{"formula": "LaY2LuO6", "sg": "Pm", "xc": "MACE-MPA-0+D3(BJ) (machine-learned potential)", "Hill shear modulus [GPa]": 46.78, "Hill-averaged Young's modulus [GPa]": 125.9}
{"formula": "Sr2TiSnO6", "sg": "Fm-3m", "case": "(001) in-plane biaxial strain of +2%", "xc": "HSE06", "calculated direct band gap [eV]": 4.588}
{"formula": "half-Heusler ErNiSb", "sg": "F-43m", "case": "(001) in-plane biaxial strain of -1.5%", "xc": "PET-OMat-S (machine-learned potential)", "cell volume per atom [Å3/atom]": 20.4, "experimental value": "unstrained ErNiSb (F-43m): volume = 20.55 Å³/atom (diffraction)"}
{"formula": "HfTi7Si7Ge", "sg": "Pm", "case": "at 4.5 GPa", "xc": "WC", "calculated electronic band gap [eV]": 0.00}
{"formula": "CuSeO4 (copper selenate)", "sg": "Cmcm", "xc": "PBEsol", "magnetic moment [μB/atom]": 0.17}
{"formula": "In3Ga3As5Sb", "sg": "Pm", "xc": "PBE", "remark": "doubtful", "Hill shear modulus [GPa]": 25.86, "Hill-averaged Young's modulus [GPa]": 66.30, "Poisson's ratio (Hill)": 0.282, "estimated Vickers hardness (empirical correlation) [GPa]": 3.905, "polycrystalline P-wave velocity [km/s]": 4.028, "polycrystalline transverse sound velocity [km/s]": 2.220}
{"formula": "HfNbS4", "case": "nanosheet", "xc": "PBEsol", "mean nearest-neighbour distance [Å]": 2.478, "z_max − z_min of the atomic positions [Å]": 3.013, "lattice parameter a [Å]": 3.441, "lattice parameter b [Å]": 5.996, "mean S-site bond distance (CN = 3) [Å]": 2.495}
{"formula": "Ge2SiC", "sg": "Cm", "xc": "optB86b-vdW", "density of states within about 0.2 eV of the Fermi energy [states/eV per atom]": 0.053}
{"formula": "Cu2VN2Br", "sg": "P-6m2", "xc": "LDA", "magnetic moment [μB/atom]": 0.02}
{"formula": "Na2SiMoO6", "sg": "R-3", "xc": "PET-OMAD-S (machine-learned potential)", "Hill shear modulus [GPa]": 129.7, "Hill-averaged Young's modulus [GPa]": 314.9, "Poisson's ratio (Hill)": 0.213, "polycrystalline P-wave velocity [km/s]": 8.949, "polycrystalline transverse sound velocity [km/s]": 5.402, "Debye characteristic temperature from elastic data [K]": 827.1}
{"formula": "HgMg5Te6", "sg": "Cm", "xc": "WC", "calculated electronic band gap [eV]": 1.55}
{"formula": "InGaAlN3", "sg": "Cm", "xc": "HSE06@PBE", "calculated electronic band gap [eV]": 2.35}